Simulation summary

Cr1 Ru2 (C2/m, No. 12), +2.4% biaxial (001) strain at constant perpendicular cell length by rev-vdW-DF2 => average DOS within approximately ±0.2 eV of the Fermi level 1.096 states/eV per atom
Au3 Nb1 Se1 Te3 (R3m, No. 160) by DFT-PBEsol => wavenumber of the lowest-lying optical phonon at the Brillouin zone centre (negative if imaginary) 37.00 cm⁻¹
CH$_7$F$_5$N$_6$O$_2$S (P-1, No. 2), 3 GPa by rVV10 => volume 8.6 Å³/atom [observed: CH7F5N6O2S (P-1) at ambient pressure: volume = 10.11 Å³/atom (293 K, diffraction)]
Hf1 Mo1 Pd1 Ti1 (P4mm, No. 99), (001)-plane biaxial strain: +3.6% by SCAN => average DOS within approximately ±0.2 eV of the Fermi level 0.715 states/eV per atom, average electron speed at the Fermi level 3.765 10⁵ m/s, strain energy 38.71 meV/atom, average in-plane normal stress (+ tensile, − compressive) 9.893 GPa
Bi2 In5 P2 Sb1 (C2, No. 5), (001)-plane biaxial strain: -0.75% by PET-OMAD-S (machine-learned potential) => volume 31.3 Å³/atom
NiAuSn8 (C222), -1% biaxial strain in the (001) plane by DFT-PBEsol (remark: doubtful) => strain energy 2.178 meV/atom
rock-salt LaN (Fm-3m), at 9 GPa by DFT (LDA) => volume 16.7 Å³/atom [observed: LaN (Fm-3m) at ambient pressure: volume = 18.50 Å³/atom (diffraction)]
H1 I2 Nd1 (R3m, No. 160) by MACE-MPA-0+D3(BJ) (machine-learned potential) (remark: not the ground state) => modulus of rigidity (Hill average) 14.04 GPa, VRH-averaged elastic modulus E 34.04 GPa, c$_{11}$ 78.88 GPa, c$_{12}$ 18.09 GPa, c$_{13}$ 1.25 GPa, c$_{33}$ 20.77 GPa